Computed values

PW91 gives tetragonal ScBa₂TaO₆ in #123 (P4/mmm order with 33% unlike pairs) an average volume per atom of 14.3 Å³ per atom.

PBEsol gives tetragonal CeCu₂SiGe in #107 (+0.8% biaxial strain in the (100) plane) an average volume per atom of 16.5 Å³ per atom.

PW91 predicts that rock-salt ZrN in Fm-3m (+1% uniaxial strain along [110]) has an average volume per atom of 12.3 Å³ per atom. Experiment gives unstrained ZrN (Fm-3m) a volume of 11.99 Å³/atom (diffraction).

MACE-MPA-0+D3(BJ) (machine-learned potential) gives orthorhombic WMoSe₆ in #51 (at 0.5 GPa) an average volume per atom of 32.0 Å³ per atom.

PBEsol predicts that hexagonal HfZr in #187 has an average volume per atom of 22.0 Å³ per atom.

PBE+D3(BJ) gives trigonal HfTiO₄ in #164 an average volume per atom of 12.9 Å³ per atom.

PBE gives Er3Fe2Ge3 in Cmcm an average volume per atom of 18.9 Å³ per atom.

PBEsol gives rhombohedral ZrSn₃S₈ in #166 (+1.5% biaxial strain in the (0001) plane) an average volume per atom of 23.6 Å³ per atom.

PBEsol predicts that rhombohedral PdNiSi₄ in #166 has an average volume per atom of 14.5 Å³ per atom.

PBEsol predicts that rhombohedral MgSnAs₂ in #160 (-1.5% uniaxial strain along [0001]) has an average volume per atom of 27.9 Å³ per atom.

LDA predicts that orthorhombic AlB₃As₄ in #44 has an average volume per atom of 15.3 Å³ per atom.

r²SCAN+D3(BJ) gives AsS in C2/c an average volume per atom of 24.9 Å³ per atom. When it is measured, the volume is 25.08 Å³/atom (diffraction).

SevenNet-l3i5+D3(BJ) (machine-learned potential) predicts that Ba2TiSnO6 in Amm2 (-1% uniaxial strain along [001]) has an average volume per atom of 13.7 Å³ per atom.

Stillinger-Weber (force field) gives monoclinic CdHg₂S₃ in #8 (-1% biaxial strain in the (100) plane) an average volume per atom of 24.7 Å³ per atom.

PBE predicts that tetragonal Ba₂NiVO₆ in #123 has an average volume per atom of 12.8 Å³ per atom.

PBEsol gives TiNbCu6 in Pmm2 an average volume per atom of 12.8 Å³ per atom.

GFN1-xTB (tight binding) gives trigonal SnSi₃ in #143 an average volume per atom of 24.0 Å³ per atom.

MACE-MPA-0 (machine-learned potential) gives rhombohedral TlSbO₃ in #148 an average volume per atom of 15.2 Å³ per atom. Experiment gives TlSbO3 (P6322) a volume of 17.40 Å³/atom (diffraction).

PBE+U gives Ba3CoMnO6 in R-3c an average volume per atom of 14.9 Å³ per atom.

PET-MAD-S 1.6 (machine-learned potential) gives rhombohedral Ti₂CN in #166 (+4.5% uniaxial strain along [1-100]) an average volume per atom of 10.1 Å³ per atom.

PBE+D3 gives double perovskite Cs₂CuBiCl₆ (at 8 GPa) an average volume per atom of 25.2 Å³ per atom.

SevenNet-0 (machine-learned potential) predicts that trigonal GeSi₃ in #156 has an average volume per atom of 21.3 Å³ per atom.

PBEsol gives monoclinic Sb₂O₅ in #14 (at 5 GPa) an average volume per atom of 11.2 Å³ per atom. Experiment gives Sb2O5 (C2/c) at ambient pressure a volume of 11.37 Å³/atom (diffraction).

PBE gives rhombohedral CuNbO₃ in #167 (+1% biaxial strain in the (0001) plane) an average volume per atom of 11.4 Å³ per atom. Measurements on unstrained CuNbO3 (C2/m) find a volume of 13.54 Å³/atom (diffraction).